First-principles data

## ScZrZn3 [Cmcm], (010) surface, 12.7 Å film
DFT (PBEsol) results
γ_surf: 1.29 J m-2

## TeSe2 [No. 5], freestanding sheet, 5 layers
HSE06+D3 results
calculated Eg^dir: 1.837 eV

## NaZnSO4F [No. 15], neutral oxygen monovacancy (V_O) (site 2 of 2), 32-atom cell
DFT (r2SCAN) results
average nearest-neighbor outward relaxation at the defect site: -0.087 Å
maximum host-atom displacement: 0.377 Å

## orthorhombic BeSiN2, niobium at the silicon position (Nb_Si), 1 in 8
DFT (r2SCAN) results
total spin magnetic moment of the cell: 1 μB

## LuZnPO [No. 12]
DFT (PBEsol) results
V/N: 15.5 Å3/atom

## SrTaF7 [P21/m], (010) surface, 14.4 Å film
MS-PBEl results
E_vac − E_CBM: 3.58 eV

## TiVO4 [No. 11], phosphorus at the oxygen position (P_O) (site 4 of 4), 1 in 16
DFT (PBEsol) results
length of lattice vector a: 5.547 Å
cell parameter along the b axis: 3.637 Å
unit-cell edge length c: 8.960 Å
doped-site bond distance d_avg, averaged over the 2 nearest neighbours: 2.268 Å
change in average atomic volume: -5.310 %

## Ti4N [No. 65], carbon at the nitrogen position (C_N), 1 in 6
HSEsol results
DOS within ~0.4 eV of EF: 0.431 states/eV per atom

## NaMoF6 [No. 225]
DFT (PBEsol) results
V/N: 18.3 Å3/atom
measured: volume = 17.19 Å³/atom (diffraction)

## AuTlS2 [No. 127], (100) facet, 7.4 Å film
HISS+SOC results
remark: doubtful: it includes the strain energy of another functional's geometry
γ_surf: 0.12 J m-2

## CuZrI6 [No. 5], neutral zirconium monovacancy (V_Zr), 32-atom cell
rVV10 results
DOS within ~0.4 eV of EF: 0.722 states/eV per atom
electron spin polarization in an energy window around EF: 3.30 %
total spin magnetic moment of the cell: 0.194 μB
maximum local spin moment: 0.207 μB

## SnTe2 [No. 164]
DFT (PBEsol) results
remark: doubtful
DOS within ~0.4 eV of EF: 0.636 states/eV per atom